AlScO3 in C2/m
functional: MACE-MPA-0 (machine-learned potential)
remark: without LO-TO splitting
highest phonon wavenumber at q = 0 (without LO–TO splitting): 742 cm^-1

WS₂ in Pa3̄
functional: rev-vdW-DF2
volume: 17.1 Å3/atom
expt.: WS2 (R3m): volume 17.74 Å³/atom (diffraction)

VSiCSn in R3m
functional: rev-vdW-DF2
computed energy band gap: 0.00 eV

Nb₂C in P3̄m1, on the lattice of Sc2C
functional: PBEsol
c-axis resistivity–mean free path product: 15.99 10⁻¹⁶ Ω m²